Computed values

[r2SCAN+rVV10] chromium thiobromide (Pmmn) (remark: the magnetic order is undecided): magnetic moment per atom = 1.0 μ_B/atom [observed: saturation moment per atom 0.9167 μB (orthorhombic layered van der Waals, single crystal, in a saturating field, magnetization)]
[r2SCAN meta-GGA] ScWGe2 (Pbam): magnetic moment per atom = 0.0 μ_B/atom
[r2SCAN meta-GGA] L21 Ni2VGa: magnetic moment per atom = 0.0 μ_B/atom
[r2SCAN+rVV10] MoAgAsS (P-6m2) (remark: the magnetic order is undecided): magnetic moment per atom = 0.0 μ_B/atom